Simulation summary

[PET-MAD-S 1.6 (machine-learned potential)] Ag4AsCl [R-3m]: elastic tensor component C44 = 0.82 GPa
[SevenNet-l3i5 (machine-learned potential)] Fe₂PtPd₃Ni₂ [Pmm2]: polycrystalline shear modulus in the Voigt-Reuss-Hill approximation = 64.64 GPa, modulus of elasticity (Hill average) = 172.5 GPa
[DFT-PBE] calcite-type MnCO₃ (remark: not the ground state): volume per atom = 10.6 A^3/atom [measured: volume = 10.29 Å³/atom (295 K, diffraction)]
[GFN1-xTB (tight binding)] ordered Si₂.₅Ge₀.₅N₄ [Cc]: CBM effective mass = 1.13 m_0
[RPBE] BaPbOS [R3m], -2% uniaxial strain parallel to [0001]: volume per atom = 25.8 A^3/atom
[RPBE] RhF₃ [R3̄c] (remark: doubtful): CBM effective mass = 7.57 m_0
[DFT-PBEsol] ordered PbHf₀.₅Ti₀.₅O₃ [P4/mmm]: volume per atom = 12.9 A^3/atom
[MACE-MPA-0+D3(BJ) (machine-learned potential)] SrTiO₃ [P4mm]: volume per atom = 12.1 A^3/atom [measured: SrTiO3 (Pm-3m): volume = 11.91 Å³/atom (diffraction)]
[DFT-PBE] ordered ZnSe₀.₅S₀.₅ [P6₃mc]: volume per atom = 22.0 A^3/atom
[DFT-r2SCAN] Hf₇CN₆ [R3̄m], biaxial ε∥ = +2%, (0001) plane: a = 3.267 Å, unit-cell edge length c = 54.09 Å, theoretical density = 13.40 g/cc, average distance from each atom to its closest neighbor = 2.275 Å, shortest center-to-vertex distance in the Hf coordination polyhedron = 2.270 Å, d_max from Hf to its first coordination shell = 2.330 Å
[DFT (LDA)] w-BN [P6₃mc], -2.4% strain along the [112̄0] axis, no transverse cell relaxation: computed energy band gap = 4.85 eV [measured: unstrained BN (hexagonal, P63/mmc): band gap = 6.4 eV (approximate)]
[DFT-PBEsol] KO₃Br [R3m]: computed minimum direct energy gap = 3.838 eV
[MACE-MPA-0 (machine-learned potential)] WGeSi₂O₈ [P3]: volume per atom = 18.4 A^3/atom
[DFT-PBEsol] Co₂OS [P6̄m2], under 2.5 GPa: softest optical mode frequency at q = 0 (negative if unstable) = 158.4 cm-1
[rev-vdW-DF2] ZrSSe [C2/m]: volume per atom = 24.0 A^3/atom
[PET-MAD-S 1.6 (machine-learned potential)] ordered Hf₀.₅Zr₀.₅SiO₄ [I4̄m2], +1.2% uniaxial strain parallel to [100]: strain energy = 1.773 meV atom⁻¹, uniaxial stress (tension positive) = 4.267 GPa
[PET-OMat-S (machine-learned potential)] MnFe2Si [Fm-3m] (remark: not the ground state): polycrystalline shear modulus in the Voigt-Reuss-Hill approximation = 127.2 GPa, modulus of elasticity (Hill average) = 330.0 GPa, elastic tensor component C11 = 384.3 GPa, elastic tensor component C12 = 215.3 GPa, elastic tensor component C44 = 167.3 GPa, Poisson's ratio (Voigt–Reuss–Hill average) = 0.298
[GW (G0W0@PBE)] monoclinic HfO₂: computed minimum direct energy gap = 5.677 eV [measured: smallest direct gap = 5.61 eV (monoclinic, powder, 300 K, diffuse reflectance)]
[DFT-PBE] Pb2AsTaO6 [Fm-3m]: volume per atom = 14.1 A^3/atom
[SevenNet-l3i5 (machine-learned potential)] TaCrC₂ [R3̄m]: elastic tensor component C44 = 158.1 GPa, Poisson's ratio (Voigt–Reuss–Hill average) = 0.313, speed of sound (longitudinal, polycrystalline) = 6.708 km s⁻¹, isotropic aggregate VS = 3.501 km s⁻¹, Debye temperature ΘD from the average sound velocity = 543.4 K
[PBE0@PBE] ordered ZnSe₀.₅Te₀.₅ [R3m]: computed minimum direct energy gap = 2.104 eV [measured: ZnSe0.5Te0.5 (alloy, F-43m): band gap = 2.12 eV]
[WC] MoWTe3S, sheet: electron affinity = 3.90 eV
[DFT-PBE] LiFeTiO4 [C2]: volume per atom = 10.3 A^3/atom
[DFT-PBE] layered LiCoO₂, +1% uniaxial strain parallel to [0001]: computed minimum direct energy gap = 1.057 eV
[rev-vdW-DF2] cadmoselite (CdSe), -1% uniaxial strain parallel to [0001]: softest optical mode frequency at q = 0 (negative if unstable) = 38.01 cm-1
[DFT (LDA)] InAlS₃ [P6₃/mmc], lattice fixed to that of InAlSe₃: average distance from each atom to its closest neighbor = 2.541 Å, average distance from the S site to the atoms in its nearest-neighbour shell = 2.628 Å
[MACE-MPA-0 (machine-learned potential)] Li₄CoCuIn₂ [R3m] (remark: without LO-TO splitting): highest phonon wavenumber at q = 0 (without LO–TO splitting) = 384 cm-1
[rev-vdW-DF2] NaAuSe [P4/nmm]: softest optical mode frequency at q = 0 (negative if unstable) = -58.26 cm-1
[DFT-PBEsol] chalcopyrite AgInSe₂ [I4̄2d], +2% biaxial strain in (001), no Poisson relaxation: strain energy = 7.392 meV atom⁻¹, ⟨σ∥⟩ (tension positive) = 2.071 GPa
[AM05+SOC] AlN [Fm3̄m]: computed energy band gap = 4.64 eV [measured: AlN (P63mc): band gap = 5.9 eV]
[PET-OMAD-S (machine-learned potential)] TaRu [R3̄m]: relative total energy (P4/mmm phase taken as zero) = 245.7 meV atom⁻¹
[TPSS] TiNbCo4 [F-43m], +2.4% biaxial strain in the (111) plane: density of states within about 0.2 eV of the Fermi energy = 1.420 states/eV per atom, electron spin polarization in an energy window around EF = -19.98 %, largest local magnetic moment (spin contribution) = 0.712 μ_B